First-principles data

Crystal & Symmetry & Method & Result & observed \\
\hline
AsNS2F6 & C2/m & optB86b-vdW & ΔH_f -1.5 eV/atom & AsNS2F6 (phase not stated): formation enthalpy -1413.8 kJ/mol (298 K, fluorine reaction calorimetry) \\
HgCd2 & I4/mmm & r2SCAN & average interband ε_2 from 800 to 2500 nm 34.8; average C_abs/V of a small sphere in water (λ = 700–1350 nm) 2.6 μm² per μm³; average C_abs/V of a small sphere in water (λ = 400–700 nm) 7.3 μm² per μm³ & - \\
Rh3PbSn2 & P-62m & r2SCAN & density 10.47 g cm⁻³; cohesion energy 4.68 eV/atom; density of states at the Fermi level 0.256 per eV per atom & - \\
CdZnOF2 & R3m & rev-vdW-DF2 & net spin moment 0.0 μB per atom & - \\
KInMo2O8 & R-3 & r2SCAN & mean atomic volume 16 A^3/atom & KInMo2O8 (Pnma): volume 15.81 Å³/atom (diffraction) \\
ZrHCl2 & Cmcm & r²SCAN+rVV10 & density 2.97 g cm⁻³; decomposition energy ΔE_d (compound minus competing phases) 241 meV atom⁻¹; cohesion energy 4.07 eV/atom; density of states at the Fermi level 0.38 per eV per atom & - \\
NaCdP & Pnma & r2SCAN & mean atomic volume 21 A^3/atom & - \\
Li2TlAlS4 & I-4 & a calculation of effective masses (r²SCAN on HSE06's structure, without spin-orbit coupling) & absolute VBM offset between spin channels 0.00 eV & - \\
AgMoO2(AsO4) & Pca21 & r²SCANh & mean atomic volume 14 A^3/atom & - \\
Sr2AgPI2 & P63/mmc & r²SCAN+rVV10 & calculated Kane energy at the minimum direct band gap 6.86 eV & - \\
NaAuSe & Cmcm & HSE06 & calculated energy gap 2.5 eV & - \\
LiCuO & I4/mmm & a calculation of effective masses (r²SCAN on HSE06's structure, without spin-orbit coupling) & ⟨m_h*⟩ (r²SCAN) 3.85 m₀; conduction-band density of states effective mass 1.00 m₀; electron effective mass in the lightest direction 0.61 m₀; heaviest principal electron mass 0.67 m₀; energy of the next band above the CBM at the same k-point, relative to the CBM 1.32 eV; hole density-of-states effective mass 3.39 m₀ & - \\